Cu₂GeS₃ in Imm2, No. 44 by SG4 => V/N 17.9 Å³/atom
GaAl3N2P2 in Pm, +3% uniaxial strain along [001] by MACE-MPA-0 (machine-learned potential) => strain-induced change in total energy 5.596 meV/atom, applied uniaxial stress (σ > 0 for tension) 3.973 GPa
NbCo2Ga in I4/mmm by DFT-HSE06 => average DOS within approximately ±0.4 eV of the Fermi level 0.301 states/eV per atom, near-E_F spin polarization -22.94 %, highest spin moment of any atom 1.474 Bohr magnetons
TaTe4 in P4/mcc by DFT-r2SCAN => calculated energy band gap 0.00 eV [lab value: band gap = 0 eV (metallic, no gap)]
Ca₂RhN₂ in I4/mmm, No. 139 by r2SCAN-L => V/N 15.8 Å³/atom
Li₂MgGa in Fm-3m, No. 225 by DFT (LDA) => softest optical mode frequency at q = 0 (negative if unstable) 158.6 cm⁻¹
K₄NiSb₂S₈ in P-1, No. 2, same cell size and shape as K₄NiP₂S₈ by DFT-PBEsol => calculated min. direct gap 0.895 eV
Ta4CoSi in I422, +1.6% uniaxial strain along [110] by PET-OMat-S (machine-learned potential) => softest optical mode frequency at q = 0 (negative if unstable) 70.45 cm⁻¹
Ba₂AgO₂F in R-3m, No. 166 by optB86b-vdW (remark: doubtful) => harmonic mean of the directional hole effective masses 3.006 m_0
chalcopyrite MgSiAs2 in I-42d, at 2 GPa by PBEsol+D3(BJ)-ATM => softest optical mode frequency at q = 0 (negative if unstable) 60.96 cm⁻¹
SnC₂N₂S₂ in P-1, No. 2 by HSE06+BSE => binding energy E_b of the lowest-energy direct exciton 0.547 eV, lowest bright exciton energy 2.696 eV, BSE refractive index at 589 nm 2.694
PdPt3Ag2S6 in C2/m by DFT-HSE06 => calculated energy band gap 1.16 eV
SrMgSF₂ in P4mm, No. 99 by AM05 => V/N 17.5 Å³/atom
CsLiCdO2 in P3m1 by MS-PBEl => harmonic mean of the directional hole effective masses 1.068 m_0
YRh3P in I4mm by PET-OMAD-S (machine-learned potential) => Hill shear modulus 60.03 GPa, VRH Young's modulus 161.7 GPa, single-crystal elastic constant C11 228.6 GPa, single-crystal elastic constant C12 133.3 GPa, single-crystal elastic constant C13 149.7 GPa, single-crystal elastic constant C33 265.1 GPa
Rb3TlCl4 in I4/mmm, +3% biaxial strain in the (100) plane by rev-vdW-DF2 => V/N 37.2 Å³/atom
ordered PbS₀.₈Se₀.₂ in R-3m, No. 166 by N12 => calculated energy band gap 0.53 eV
Ga₄NAs₂Sb in I-42m, No. 121, pressurized to 1.5 GPa by DFT-HSE06 => volume change -1.690 %
SrHfO3 in R-3 by DFT-PBEsol => static dielectric constant 13.2 [lab value: SrHfO3 (Pnma): static permittivity = 31 (ceramic, at 1 MHz)]
CaSnTi₂O₆ in Amm2, No. 38 by PET-OMAD-S (machine-learned potential) => V/N 12.5 Å³/atom
Zr₂TiMo₃N₆ in P312, No. 149 by DFT-HSE06 => V/N 10.5 Å³/atom
Cu2ZnSiSe4 in Pmn21 by DFT-r2SCAN => ΔH_f -0.49 eV per atom
TeSe₂ in C2, No. 5 by HSE06+D3 => unit-cell parameter a 8.020 Å, length of lattice vector b 4.376 Å, lattice constant c 5.208 Å, ρ 5.190 g/cm³, mean nearest-neighbour distance 2.441 Å, interaxial angle β in the conventional cell 91.42 deg
KGaPo₂ in I4/mcm, No. 140 by DFT-r2SCAN (remark: without LO-TO splitting) => ω_max(Γ) 200 cm⁻¹